Computed values

Crystal, Symmetry, Case, expt., Functional, Theoretical Eg [eV]
Ba2CaNbO6, C2/m, "-4.5% uniaxial strain along [100], other dimensions held", -, HSE, 0.00
YNiAuZn, "R3m, no. 160", "(0001) biaxial strain, ε = +2.25%", -, MS-PBEl, 0.00
VAu4, I4/mmm, -3% biaxial strain in the (001) plane, -, HSE03, 0.00
Li2AuSi, "F-43m, no. 216", -, -, HSE, 0.00
Mg2Zn3S3Te2, "R3m, no. 160", -, -, GGA-PBEsol, 0.62
WAg, "P4/nmm, no. 129", -, -, HSE, 0.00
Mg2SiO4, "Fd-3m, no. 227", +1.5% uniaxial deformation along [111], unstrained Mg2SiO4 (Pnma): optical gap 8.4 eV (optical absorption and reflectivity), DD-RSH-CAM, 9.02
Si2Sb2TeSe5, "P1, no. 1", -, -, optB86b-vdW, 0.45
chalcopyrite CdGeP2, "I-42d, no. 122", "(001) biaxial strain, ε = +1%", unstrained CdGeP2 (I-42d): band gap 1.8 eV, revTPSS, 0.91
Sc2TeS, "R-3m, no. 166", in the Y2TeS lattice, -, HSE, 0.00
CaLaZnCu, P3m1, -, -, HSE, 0.00
Sn3SiGe4, "R3m, no. 160", -, -, HLE17, 0.00
Zn5Si, P-62m, -, -, HSE, 0.00
Ga5P2As3, "R3m, no. 160", -, "GaAs0.6P0.4 (alloy, F-43m): band gap 1.91 eV (300 K)", PBE0+SOC, 2.32
Ge4SSeTe2, R3m, -1.5% biaxial strain in the (0001) plane, -, HSE12s, 0.26
TiTaC2, P4mm, -, -, BEEF-vdW, 0.00